Relaxed structures from a DFT study of interstitial Mn in GeAsSe (Pnna)

They can include metastable forms and reference structures, such as a clean host or a free molecule. Learned potentials proposed many of the starting structures, and made any amorphous part.

A periodic cell (As16Ge16MnSe16, charge -1, atomic moments summing to 3.8 μB), relaxed in r2SCAN+rVV10 with forces of up to 0.14 eV/Å left:
49
Lattice="10.1717 0 0 0 10.1885 0 0 0 11.9088" pbc="T T T"
Se 2.349 2.071 1.003
Se 0.46 8.573 1.343
Se 7.098 1.58 1.436
Se 5.324 8.572 1.39
As 9.755 4.127 1.532
As 8.056 5.903 1.521
As 2.943 5.897 1.656
As 4.695 4.225 1.941
Ge 1.343 0.086 2.817
Ge 9.159 7.63 2.906
Ge 6.236 10.132 2.925
Ge 8.662 2.465 3.012
Ge 3.512 2.42 3.063
Ge 3.956 7.604 3.092
Ge 1.208 5.008 3.164
Ge 6.507 5.169 3.26
As 9.703 0.757 4.442
As 7.98 9.213 4.386
As 4.551 0.75 4.57
Se 0.303 6.608 4.635
As 2.78 9.132 4.573
Se 2.043 3.401 4.675
Se 7.362 3.537 4.702
Se 5.471 6.703 4.712
Se 4.755 3.459 7.197
Se 3.034 6.766 7.185
Se 7.97 6.797 7.219
Se 9.729 3.573 7.289
As 5.588 9.472 7.291
As 7.4 0.915 7.41
As 0.421 9.31 7.445
As 2.114 0.957 7.45
Ge 3.879 5.094 8.664
Ge 8.845 5.249 8.727
Ge 6.321 2.589 8.781
Ge 3.885 0.047 8.912
Ge 0.921 2.521 8.908
Ge 6.325 7.629 8.895
Ge 1.609 7.706 8.851
Ge 8.919 10.127 9.099
As 2.038 4.306 10.098
As 7.309 4.186 10.337
As 0.394 6.109 10.294
Se 5.039 1.456 10.481
Se 7.964 8.539 10.521
Se 3.012 8.695 10.496
Se 9.831 1.527 10.636
As 5.304 5.515 10.602
Mn 3.924 3.48 11.581

A periodic cell (As16Ge16MnSe16, charge -1, atomic moments summing to 3.9 μB), relaxed in r2SCAN+rVV10 with forces of up to 0.11 eV/Å left:
49
Lattice="10.1717 0 0 0 10.1885 0 0 0 11.9088" pbc="T T T"
As 4.697 4.307 1.285
Se 0.413 8.629 1.275
Se 7.084 1.549 1.439
Se 2.218 1.59 1.357
As 8.126 5.916 1.409
Se 5.4 8.644 1.398
As 9.791 4.103 1.484
As 2.929 5.982 1.468
Ge 1.319 10.184 2.827
Ge 3.873 2.478 2.943
Ge 6.353 5.108 2.949
Ge 9.15 7.615 2.867
Ge 8.644 2.498 2.959
Ge 1.286 5.036 3.042
Ge 3.981 7.607 2.989
Ge 6.272 10.144 3.017
As 9.748 0.835 4.39
As 8.065 9.193 4.417
Se 2.11 3.373 4.523
Se 7.291 3.603 4.548
Se 0.352 6.597 4.541
As 2.849 9.174 4.496
Se 5.455 6.607 4.567
As 4.597 0.713 4.711
Se 5.011 3.647 7.003
Mn 2.498 4.042 6.979
As 5.599 9.469 7.195
Se 8.042 6.747 7.3
As 7.358 0.987 7.429
Se 2.979 6.586 7.443
Se 10.043 3.574 7.523
As 0.399 9.36 7.559
As 2.051 1.048 7.676
Ge 6.194 2.628 8.802
Ge 3.934 0.042 8.891
Ge 8.887 5.239 8.856
Ge 6.293 7.58 8.874
Ge 1.524 7.704 8.998
Ge 3.715 4.871 9.136
Ge 8.802 10.135 9.145
Ge 1.009 2.526 9.408
Se 4.685 1.717 10.401
As 7.299 4.14 10.389
As 0.267 6.206 10.49
Se 3.094 8.671 10.501
As 5.485 5.763 10.618
Se 7.804 8.574 10.563
Se 9.63 1.446 10.803
As 1.886 4.399 10.825

A periodic cell (As16Ge16MnSe16, charge -2, atomic moments summing to 3.1 μB), relaxed in r2SCAN+rVV10 with forces of up to 0.11 eV/Å left:
49
Lattice="10.1717 0 0 0 10.1885 0 0 0 11.9088" pbc="T T T"
Se 2.229 1.517 1.218
Se 0.29 8.649 1.204
Se 7.201 1.605 1.391
Se 5.701 8.56 1.438
As 4.777 4.16 1.494
As 9.753 4.21 1.455
As 3.05 5.967 1.547
As 8.008 5.964 1.487
Ge 1.318 10.172 2.751
Ge 3.626 2.496 2.891
Ge 8.734 2.552 2.957
Ge 1.288 5.045 3.036
Ge 4.139 7.646 2.978
Ge 9.115 7.626 2.953
Ge 6.459 10.185 2.975
Ge 6.391 5.072 3.141
As 4.675 0.902 4.447
As 9.894 0.928 4.408
As 2.963 9.292 4.372
Se 2.184 3.448 4.538
Se 0.444 6.67 4.539
As 8.196 9.327 4.511
Se 7.33 3.524 4.652
Se 5.421 6.6 4.678
Se 9.988 3.526 7.137
As 2.013 0.747 7.23
Se 7.913 6.619 7.193
As 0.235 9.261 7.248
As 6.98 0.832 7.349
Se 4.415 3.697 7.308
As 5.311 9.174 7.438
Se 2.674 6.833 7.571
Ge 8.863 4.972 8.579
Ge 8.803 0.062 8.836
Ge 1.269 2.517 8.841
Ge 5.861 2.494 8.76
Ge 6.533 7.59 8.884
Ge 3.682 5.239 9
Ge 3.542 9.894 9.069
Ge 1.389 8.106 9.246
As 7.213 3.995 10.129
Se 4.508 1.512 10.423
Se 9.809 1.55 10.367
As 5.638 5.867 10.398
Se 7.956 8.689 10.43
As 0.045 5.813 10.465
As 2.033 4.451 10.666
Se 3.803 8.281 11.047
Mn 1.849 7.066 11.559

A periodic cell (As16Ge16MnSe16, charge -2, atomic moments summing to 3 μB), relaxed in r2SCAN+rVV10 with forces of up to 0.11 eV/Å left:
49
Lattice="10.1717 0 0 0 10.1885 0 0 0 11.9088" pbc="T T T"
Se 7.223 1.605 1.199
As 9.733 4.319 1.335
Se 5.477 8.628 1.317
As 7.986 6.037 1.422
Se 0.435 8.632 1.441
Se 2.117 1.502 1.456
As 4.666 4.201 1.518
As 2.985 6 1.468
Ge 6.404 0.066 2.76
Ge 8.867 2.461 2.818
Ge 9.072 7.628 2.949
Ge 3.569 2.579 2.999
Ge 1.225 5.119 2.973
Ge 4.101 7.609 2.961
Ge 1.204 0.001 3.07
Ge 6.412 5.049 3.056
As 4.798 0.991 4.422
As 7.936 9.239 4.401
As 3.125 9.341 4.427
Se 7.351 3.456 4.489
Se 2.083 3.572 4.562
Se 0.297 6.603 4.573
Se 5.475 6.588 4.606
As 9.662 0.769 4.706
As 2.14 1.111 6.985
Mn 3.15 9.115 6.984
As 0.418 9.517 7.002
Se 9.927 3.483 7.348
Se 4.681 3.653 7.306
Se 8.102 6.497 7.338
Se 2.584 6.7 7.383
As 7.218 0.941 7.472
As 5.632 9.217 7.532
Ge 9.062 0.052 8.841
Ge 1.325 2.503 8.895
Ge 6.017 2.522 8.921
Ge 8.99 4.959 8.918
Ge 3.804 5.24 8.859
Ge 6.764 7.59 8.95
Ge 1.254 7.834 9.248
Ge 3.818 9.827 9.184
As 7.186 4.109 10.391
As 5.591 5.987 10.415
Se 10.092 1.416 10.495
Se 4.554 1.481 10.496
As 2.222 4.208 10.456
Se 8.249 8.659 10.455
As 0.407 5.837 10.579
Se 3.188 8.236 10.836

A periodic cell (As16Ge16MnSe16, charge -3, atomic moments summing to 3.9 μB), relaxed in r2SCAN+rVV10 with forces of up to 0.11 eV/Å left:
49
Lattice="10.1717 0 0 0 10.1885 0 0 0 11.9088" pbc="T T T"
As 4.679 4.337 1.171
Se 2.265 1.53 1.29
Se 0.353 8.621 1.336
Se 7.108 1.518 1.386
As 2.816 5.927 1.374
Se 5.642 8.502 1.45
As 8.131 5.985 1.469
As 9.779 4.169 1.569
Ge 1.283 0.05 2.802
Ge 8.615 2.531 2.936
Ge 6.305 5.103 2.875
Ge 3.897 7.579 2.864
Ge 3.776 2.542 2.976
Ge 9.173 7.61 3.008
Ge 6.356 10.149 3.035
Ge 1.354 4.931 3.195
As 9.791 0.954 4.412
As 2.869 9.199 4.398
Se 7.14 3.562 4.503
Se 5.296 6.536 4.482
As 8.133 9.281 4.485
As 4.614 0.741 4.618
Se 0.375 6.576 4.641
Se 2.084 3.23 4.677
As 5.603 9.491 7.08
As 2.113 0.999 7.231
As 7.292 1.054 7.332
Se 9.83 3.593 7.257
Se 7.865 6.609 7.269
As 0.452 9.334 7.295
Se 4.714 3.671 7.448
Se 3.091 6.734 7.523
Ge 3.725 9.956 8.744
Ge 1.126 2.595 8.837
Ge 8.886 5.133 8.788
Ge 6.263 7.625 8.794
Ge 8.933 0.035 8.86
Ge 6.182 2.535 8.915
Ge 3.9 5.175 9.146
Ge 1.768 7.99 9.149
As 0.367 6.151 10.296
Se 4.642 1.456 10.43
As 7.4 4.018 10.418
As 1.968 4.317 10.432
Se 7.928 8.717 10.432
Se 9.966 1.458 10.46
As 5.69 5.768 10.762
Mn 5.331 9.196 10.794
Se 3.351 7.805 11.169

A periodic cell (As16Ge16MnSe16, charge +1, atomic moments summing to 3.8 μB), relaxed in r2SCAN+rVV10 with forces of up to 0.17 eV/Å left:
49
Lattice="10.1717 0 0 0 10.1885 0 0 0 11.9088" pbc="T T T"
Mn 4.893 0.845 1.002
Se 7.394 1.596 1.085
Se 0.447 8.541 1.288
Se 5.454 8.472 1.331
Se 2.332 1.556 1.387
As 8.043 5.922 1.49
As 9.794 4.21 1.55
As 2.94 5.907 1.618
As 4.67 4.175 1.678
Ge 1.277 10.131 2.829
Ge 6.333 0.01 2.861
Ge 8.649 2.523 2.903
Ge 9.119 7.625 2.909
Ge 3.994 7.595 3.054
Ge 3.601 2.574 3.222
Ge 1.224 5.089 3.203
Ge 6.392 5.108 3.158
As 9.769 0.899 4.375
As 8.04 9.298 4.362
As 2.864 9.245 4.48
As 4.634 0.793 4.599
Se 7.268 3.457 4.597
Se 2.062 3.499 4.743
Se 0.269 6.68 4.656
Se 5.495 6.695 4.662
Se 2.886 6.694 7.221
Se 4.74 3.522 7.255
Se 9.757 3.496 7.278
Se 7.956 6.713 7.261
As 2.11 0.906 7.476
As 7.275 0.907 7.538
As 0.358 9.338 7.465
As 5.518 9.345 7.485
Ge 3.799 5.122 8.724
Ge 8.871 5.122 8.74
Ge 1.041 2.578 8.934
Ge 6.19 2.618 8.912
Ge 1.48 7.674 8.873
Ge 6.577 7.679 8.945
Ge 3.787 0.001 9.025
Ge 8.929 0.022 9.149
As 2.102 4.297 10.336
As 0.371 6.027 10.307
As 5.445 6.003 10.334
As 7.202 4.293 10.381
Se 4.558 1.734 10.483
Se 2.919 8.613 10.541
Se 9.865 1.608 10.63
Se 7.982 8.63 10.624

A periodic cell (As16Ge16MnSe16, charge +1, atomic moments summing to 3.9 μB), relaxed in r2SCAN+rVV10 with forces of up to 0.15 eV/Å left:
49
Lattice="10.1717 0 0 0 10.1885 0 0 0 11.9088" pbc="T T T"
Se 0.391 8.616 1.228
Se 2.265 1.538 1.254
Se 7.063 1.599 1.337
As 9.837 4.219 1.418
As 4.773 4.16 1.519
As 3.046 5.896 1.472
As 8.093 5.932 1.486
Se 5.681 8.418 1.455
Ge 1.314 10.166 2.753
Ge 3.639 2.507 2.94
Ge 8.831 2.496 2.911
Ge 9.176 7.636 2.899
Ge 1.305 5.066 3.036
Ge 4 7.543 3.012
Ge 6.403 10.161 2.966
Ge 6.435 5.057 3.108
As 9.899 0.85 4.443
As 2.919 9.256 4.388
As 8.155 9.281 4.441
As 4.654 0.846 4.455
Se 0.428 6.663 4.542
Se 2.209 3.501 4.56
Se 7.392 3.47 4.565
Se 5.47 6.612 4.621
Se 4.724 3.498 7.2
Se 9.865 3.545 7.233
Se 2.881 6.659 7.216
Se 8.106 6.713 7.212
As 5.529 9.334 7.317
As 2.127 0.913 7.398
As 7.298 0.909 7.375
As 0.448 9.287 7.396
Ge 3.805 5.087 8.7
Ge 8.961 5.116 8.742
Ge 6.565 7.635 8.745
Ge 6.234 2.612 8.791
Ge 3.828 0.005 8.913
Ge 1.074 2.564 8.908
Ge 1.529 7.654 8.918
Ge 8.971 0.046 8.963
As 5.497 6.007 10.241
As 7.229 4.271 10.303
As 2.177 4.224 10.362
As 0.45 5.959 10.361
Se 9.798 1.594 10.545
Se 4.713 1.658 10.459
Se 3.053 8.631 10.504
Se 7.99 8.63 10.475
Mn 6.189 10.117 11.544

A periodic cell (As16Ge16MnSe16, charge -1, atomic moments summing to 3.9 μB), relaxed in r2SCAN+rVV10 with forces of up to 0.16 eV/Å left:
49
Lattice="10.1717 0 0 0 10.1885 0 0 0 11.9088" pbc="T T T"
Se 6.991 1.734 1.259
As 9.772 4.29 1.265
Se 0.27 8.67 1.323
Se 2.07 1.498 1.359
As 4.695 4.166 1.436
As 3.03 5.961 1.401
As 8.022 5.992 1.385
Se 5.669 8.589 1.453
Ge 8.96 2.392 2.8
Ge 3.594 2.484 2.911
Ge 1.256 5.095 2.902
Ge 9.052 7.611 2.933
Ge 1.208 10.13 2.948
Ge 6.398 0.108 3.028
Ge 6.434 4.987 2.99
Ge 4.042 7.563 2.955
Se 7.433 3.421 4.438
As 2.955 9.215 4.407
As 4.579 0.864 4.539
Se 2.158 3.568 4.482
Se 5.478 6.525 4.535
Se 0.366 6.61 4.495
As 8.047 9.195 4.536
As 9.802 0.735 4.711
As 0.538 9.397 7.148
Se 4.755 3.611 7.221
As 7.269 0.942 7.298
Se 9.898 3.601 7.317
Se 8.185 6.635 7.318
Se 2.814 6.676 7.333
As 5.576 9.308 7.27
As 2.227 0.977 7.362
Ge 9.031 0.056 8.772
Ge 6.228 2.611 8.771
Ge 3.811 5.136 8.786
Ge 6.592 7.617 8.779
Ge 1.149 2.555 8.908
Ge 9.029 5.097 8.946
Ge 3.843 10.094 8.872
Ge 1.373 7.72 9.032
As 5.531 6.004 10.336
Se 4.734 1.566 10.386
As 2.255 4.137 10.428
As 7.207 4.201 10.373
Se 8.127 8.649 10.393
Se 9.856 1.512 10.465
Se 3.148 8.582 10.535
As 0.534 5.862 10.601
Mn 6.429 0.018 11.489

A periodic cell (As32Ge32MnSe32, charge +1, atomic moments summing to 3.9 μB), relaxed in r2SCAN+rVV10:
97
Lattice="10.1717 10.1885 0 10.1717 -10.1885 0 10.1717 0 -11.9088" pbc="T T T"
Mn 14.772 0.874 -10.971
Se 12.318 1.512 -10.699
Se 20.726 -1.619 -10.583
Se 25.802 -1.626 -10.634
Se 22.549 1.568 -10.626
Se 27.614 1.554 -10.627
Se 20.742 8.525 -10.606
Se 15.592 -1.589 -10.514
Se 17.439 1.317 -10.535
As 14.859 4.318 -10.473
As 14.875 -5.992 -10.375
As 19.969 -6.011 -10.38
As 18.252 -4.247 -10.357
As 23.266 -4.18 -10.43
As 19.909 4.149 -10.374
As 18.214 5.947 -10.385
As 23.272 5.917 -10.377
Ge 11.465 -0.065 -9.116
Ge 21.64 -0.001 -9.121
Ge 26.715 -0.042 -9.14
Ge 18.847 -7.672 -8.968
Ge 24.362 -2.539 -8.968
Ge 13.995 2.459 -9.043
Ge 23.961 2.515 -8.956
Ge 14.128 -2.634 -8.861
Ge 19.398 -2.633 -8.889
Ge 18.793 2.522 -8.912
Ge 19.308 7.604 -8.941
Ge 21.69 -5.171 -8.804
Ge 16.554 -5.125 -8.778
Ge 16.614 -0.178 -8.841
Ge 21.592 5.032 -8.773
Ge 16.498 5.117 -8.818
As 8.055 -0.884 -7.53
As 13.075 -0.936 -7.452
As 23.301 -0.871 -7.511
As 9.802 0.865 -7.546
As 19.987 0.889 -7.508
As 25.064 0.856 -7.53
As 18.375 -0.983 -7.364
Se 12.475 3.373 -7.413
Se 17.457 -6.71 -7.287
Se 10.523 -3.565 -7.273
Se 20.802 -3.626 -7.251
Se 15.669 -3.511 -7.282
As 14.876 0.751 -7.341
Se 17.329 3.473 -7.32
Se 22.544 3.466 -7.293
Se 15.596 6.683 -7.302
Se 14.901 -6.672 -4.671
Se 7.96 -3.493 -4.659
Se 13.077 -3.51 -4.653
Se 14.866 3.495 -4.657
Se 19.939 3.513 -4.69
Se 18.155 -3.525 -4.637
Se 9.804 3.491 -4.646
Se 13.07 6.681 -4.632
As 22.413 0.859 -4.478
As 5.468 -0.881 -4.432
As 10.551 -0.884 -4.412
As 15.638 -0.886 -4.438
As 20.694 -0.908 -4.414
As 7.233 0.847 -4.427
As 12.292 0.868 -4.414
As 17.377 0.864 -4.437
Ge 8.874 -5.09 -3.183
Ge 13.981 -5.092 -3.155
Ge 8.901 5.087 -3.151
Ge 13.972 5.08 -3.152
Ge 6.202 2.597 -3.059
Ge 11.179 -7.636 -3.031
Ge 6.553 -2.55 -2.988
Ge 11.661 -2.548 -2.995
Ge 16.731 -2.549 -2.981
Ge 11.207 2.538 -2.975
Ge 16.293 2.544 -3.003
Ge 11.64 7.629 -2.985
Ge 3.746 -0.015 -2.901
Ge 8.896 -0.008 -2.799
Ge 13.978 -0.002 -2.826
Ge 19.033 -0.003 -2.819
As 12.269 -5.962 -1.588
As 10.539 -4.208 -1.585
As 17.387 4.218 -1.569
As 15.641 5.964 -1.56
As 15.64 -4.217 -1.538
Se 4.539 1.744 -1.483
As 7.221 4.227 -1.539
As 12.304 4.211 -1.544
As 10.562 5.964 -1.542
Se 9.771 -8.579 -1.356
Se 2.89 -1.557 -1.338
Se 7.934 -1.568 -1.314
Se 13.072 -1.591 -1.334
Se 18.15 -1.589 -1.317
Se 9.783 1.591 -1.306
Se 14.887 1.587 -1.333

A periodic cell (As32Ge32MnSe32, charge -1, atomic moments summing to 3.9 μB), relaxed in r2SCAN+rVV10:
97
Lattice="10.1717 10.1885 0 10.1717 -10.1885 0 10.1717 0 -11.9088" pbc="T T T"
Se 17.423 1.907 -11.13
Mn 15.165 0.964 -10.726
Se 20.631 -1.584 -10.565
Se 25.758 -1.558 -10.649
Se 12.538 1.448 -10.561
Se 22.502 1.562 -10.585
Se 27.601 1.577 -10.636
Se 20.744 8.534 -10.597
As 14.715 4.332 -10.491
As 18.229 5.937 -10.455
As 19.956 -5.965 -10.371
As 23.188 -4.109 -10.412
As 19.941 4.157 -10.383
As 25.012 4.188 -10.368
As 13.099 -4.254 -10.324
As 18.196 -4.234 -10.348
Se 15.671 -1.546 -10.309
Ge 18.643 2.438 -9.167
Ge 11.498 -0.096 -9.081
Ge 21.559 0.003 -9.079
Ge 26.696 -0.008 -9.138
Ge 18.852 -7.653 -8.987
Ge 24.344 -2.506 -8.974
Ge 19.276 7.591 -8.971
Ge 19.249 -2.556 -8.873
Ge 23.918 2.529 -8.932
Ge 16.452 5.117 -8.948
Ge 16.513 -5.14 -8.767
Ge 21.635 -5.088 -8.771
Ge 14.149 -2.626 -8.81
Ge 14.022 2.48 -8.796
Ge 21.57 5.028 -8.761
Ge 16.483 0.162 -8.617
As 8.049 -0.879 -7.554
As 9.795 0.875 -7.575
As 19.835 0.923 -7.583
As 23.272 -0.859 -7.503
As 25.038 0.869 -7.519
Se 17.257 3.43 -7.488
As 12.929 -1.092 -7.356
Se 15.629 6.694 -7.37
Se 17.447 -6.734 -7.299
Se 10.429 -3.605 -7.267
Se 20.691 -3.543 -7.256
As 18.25 -0.97 -7.287
Se 12.393 3.492 -7.33
Se 22.537 3.49 -7.253
Se 15.609 -3.615 -7.212
As 14.623 0.608 -7.009
Se 18.193 -3.427 -4.659
Se 9.81 3.519 -4.685
Se 14.9 3.54 -4.679
Se 19.934 3.515 -4.678
Se 13.097 6.712 -4.671
Se 14.927 -6.674 -4.614
Se 7.956 -3.487 -4.646
Se 13.096 -3.526 -4.65
As 15.668 -0.85 -4.509
As 12.276 0.881 -4.478
As 22.449 0.887 -4.461
As 5.491 -0.86 -4.416
As 10.544 -0.879 -4.425
As 20.716 -0.873 -4.445
As 7.24 0.881 -4.39
As 17.409 0.896 -4.444
Ge 8.884 -5.079 -3.17
Ge 8.887 5.122 -3.204
Ge 13.988 5.115 -3.178
Ge 14.01 -5.079 -3.115
Ge 11.198 -7.616 -3.02
Ge 6.568 -2.529 -2.967
Ge 11.673 -2.538 -3.015
Ge 16.721 -2.525 -2.978
Ge 6.191 2.579 -2.965
Ge 11.23 2.563 -3.029
Ge 16.306 2.572 -3.017
Ge 11.657 7.649 -3.019
Ge 3.772 0.002 -2.873
Ge 13.984 0.019 -2.911
Ge 8.915 0.006 -2.787
Ge 19.058 0.005 -2.824
As 12.278 -5.947 -1.566
As 10.553 -4.188 -1.582
As 12.316 4.238 -1.588
As 17.385 4.241 -1.563
As 10.573 5.979 -1.593
As 15.638 5.984 -1.553
As 15.684 -4.231 -1.501
As 7.286 4.239 -1.522
Se 2.9 -1.564 -1.351
Se 13.085 -1.548 -1.378
Se 14.872 1.596 -1.384
Se 4.569 1.691 -1.387
Se 9.814 -8.587 -1.344
Se 7.951 -1.552 -1.295
Se 18.186 -1.576 -1.318
Se 9.829 1.639 -1.348

A periodic cell (As32Ge32MnSe32, charge -3, atomic moments summing to 3.9 μB), relaxed in r2SCAN+rVV10:
97
Lattice="10.1717 10.1885 0 10.1717 -10.1885 0 10.1717 0 -11.9088" pbc="T T T"
Se 17.032 2.292 -11.144
Mn 15.087 0.877 -10.788
As 14.71 4.432 -10.755
Se 25.8 -1.501 -10.672
Se 27.676 1.603 -10.58
As 23.148 -4.019 -10.457
Se 12.539 1.46 -10.507
As 18.345 5.896 -10.45
Se 20.799 8.531 -10.536
Se 20.537 -1.433 -10.423
Se 22.481 1.581 -10.446
As 14.885 -5.999 -10.306
As 19.968 -5.93 -10.301
As 13.132 -4.261 -10.272
Se 15.763 -1.54 -10.267
As 19.938 4.033 -10.277
As 18.229 -4.189 -10.221
Ge 26.743 -0.001 -9.118
Ge 18.497 2.219 -9.09
Ge 16.448 5.093 -9.096
Ge 24.357 -2.464 -9.033
Ge 11.562 -0.096 -9.021
Ge 18.916 -7.647 -8.907
Ge 21.541 0.056 -8.873
Ge 23.966 2.537 -8.862
Ge 19.324 7.563 -8.936
Ge 21.71 -5.058 -8.767
Ge 14.205 -2.615 -8.771
Ge 14.104 2.603 -8.775
Ge 16.546 -5.148 -8.68
Ge 19.284 -2.53 -8.712
Ge 16.666 0.222 -8.668
Ge 21.58 4.983 -8.723
As 8.074 -0.904 -7.53
As 23.35 -0.878 -7.459
As 9.835 0.844 -7.512
As 25.097 0.865 -7.478
Se 17.188 3.506 -7.49
Se 15.627 6.663 -7.481
As 13.058 -1.029 -7.31
As 19.9 0.885 -7.259
Se 12.361 3.495 -7.302
Se 17.492 -6.741 -7.218
Se 10.502 -3.598 -7.228
Se 20.835 -3.515 -7.211
Se 22.627 3.529 -7.172
Se 15.646 -3.596 -7.149
As 18.28 -0.963 -7.12
As 14.745 0.715 -7.094
Se 18.385 -3.296 -4.738
Se 19.969 3.587 -4.673
Se 7.958 -3.447 -4.597
As 15.713 -0.776 -4.592
Se 9.852 3.494 -4.622
Se 14.886 3.576 -4.645
Se 13.11 6.729 -4.585
Se 15.011 -6.575 -4.469
Se 13.203 -3.538 -4.476
As 20.724 -0.906 -4.45
As 22.446 0.877 -4.475
As 17.431 0.973 -4.481
As 5.494 -0.861 -4.367
As 12.286 0.885 -4.404
As 10.583 -0.896 -4.35
As 7.245 0.882 -4.313
Ge 8.851 5.17 -3.234
Ge 8.91 -5.041 -3.136
Ge 16.659 -2.617 -3.069
Ge 13.972 5.112 -3.106
Ge 11.209 -7.614 -3.031
Ge 16.329 2.603 -3.02
Ge 14.081 -5.074 -2.865
Ge 6.556 -2.521 -2.907
Ge 11.732 -2.526 -2.913
Ge 3.733 -0.001 -2.865
Ge 14.064 0.012 -2.923
Ge 19.029 -0.002 -2.872
Ge 11.234 2.556 -2.941
Ge 11.629 7.651 -2.939
Ge 6.222 2.569 -2.845
Ge 8.934 -0.009 -2.731
As 12.238 -5.988 -1.483
As 5.48 -4.211 -1.495
As 10.566 -4.174 -1.514
As 12.306 4.24 -1.499
As 17.412 4.246 -1.54
As 10.546 5.96 -1.549
Se 9.803 -8.595 -1.385
Se 18.129 -1.557 -1.387
Se 14.916 1.609 -1.383
Se 4.503 1.683 -1.375
As 7.38 4.203 -1.417
Se 2.919 -1.561 -1.298
Se 13.153 -1.497 -1.314
Se 9.842 1.591 -1.255
As 15.743 -4.325 -1.177
Se 7.952 -1.554 -1.233

A periodic cell (As32Ge32MnSe32, charge -2, atomic moments summing to 3.3 μB), relaxed in r2SCAN+rVV10:
97
Lattice="10.1717 10.1885 0 10.1717 -10.1885 0 10.1717 0 -11.9088" pbc="T T T"
Se 17.058 2.311 -11.166
Mn 15.128 0.903 -10.809
Se 25.77 -1.535 -10.628
Se 12.501 1.43 -10.624
Se 27.663 1.582 -10.588
As 14.707 4.452 -10.595
Se 20.762 8.521 -10.578
Se 22.47 1.555 -10.455
As 23.153 -4.01 -10.379
Se 15.769 -1.546 -10.371
Se 20.577 -1.493 -10.41
As 18.286 5.89 -10.422
As 14.871 -6.006 -10.329
As 19.983 -5.944 -10.312
As 13.123 -4.264 -10.313
As 18.247 -4.194 -10.255
As 19.916 4.056 -10.285
Ge 11.531 -0.096 -9.08
Ge 26.729 -0.007 -9.109
Ge 18.516 2.216 -9.114
Ge 14.061 2.531 -8.988
Ge 16.459 5.097 -8.965
Ge 18.904 -7.651 -8.928
Ge 14.214 -2.596 -8.854
Ge 24.36 -2.47 -8.939
Ge 21.537 0.037 -8.872
Ge 23.949 2.535 -8.877
Ge 19.303 7.568 -8.945
Ge 16.744 0.176 -8.786
Ge 16.543 -5.142 -8.725
Ge 21.683 -5.068 -8.737
Ge 19.285 -2.558 -8.708
Ge 21.575 5.003 -8.748
As 8.078 -0.891 -7.53
As 9.838 0.852 -7.535
As 25.093 0.883 -7.475
Se 17.216 3.445 -7.457
As 13.094 -0.982 -7.402
As 23.339 -0.849 -7.419
Se 12.508 3.47 -7.392
Se 15.645 6.685 -7.377
Se 10.505 -3.576 -7.252
As 14.8 0.745 -7.262
As 19.891 0.862 -7.264
Se 17.484 -6.73 -7.248
Se 15.626 -3.583 -7.209
Se 20.781 -3.568 -7.16
Se 22.607 3.538 -7.196
As 18.27 -0.978 -7.138
Se 18.29 -3.376 -4.707
Se 9.906 3.513 -4.681
Se 19.94 3.53 -4.669
Se 14.966 -6.64 -4.599
Se 7.966 -3.475 -4.606
Se 13.119 -3.507 -4.596
Se 14.902 3.526 -4.62
Se 13.121 6.699 -4.591
As 15.669 -0.835 -4.479
As 22.442 0.858 -4.483
As 5.495 -0.88 -4.388
As 10.57 -0.877 -4.379
As 20.731 -0.915 -4.437
As 7.234 0.871 -4.363
As 12.311 0.872 -4.408
As 17.406 0.911 -4.435
Ge 8.913 5.125 -3.234
Ge 8.897 -5.077 -3.143
Ge 14.031 -5.078 -3.075
Ge 13.995 5.093 -3.106
Ge 11.214 -7.629 -3.035
Ge 11.688 -2.535 -2.958
Ge 16.766 -2.547 -3.031
Ge 11.249 2.555 -2.968
Ge 16.322 2.562 -2.97
Ge 6.571 -2.532 -2.921
Ge 3.747 -0.011 -2.878
Ge 6.193 2.577 -2.936
Ge 11.659 7.638 -2.941
Ge 8.917 0.01 -2.765
Ge 14.013 0.005 -2.837
Ge 19.068 0.001 -2.843
As 12.286 -5.967 -1.551
As 5.489 -4.212 -1.495
As 10.566 -4.196 -1.545
As 15.721 -4.213 -1.486
As 7.32 4.239 -1.506
As 12.325 4.217 -1.505
As 17.411 4.233 -1.523
As 10.572 5.944 -1.546
Se 9.83 -8.6 -1.355
Se 4.52 1.696 -1.414
Se 2.947 -1.574 -1.304
Se 18.172 -1.567 -1.336
Se 7.969 -1.545 -1.259
Se 13.088 -1.55 -1.305
Se 9.802 1.639 -1.304
Se 14.906 1.585 -1.315
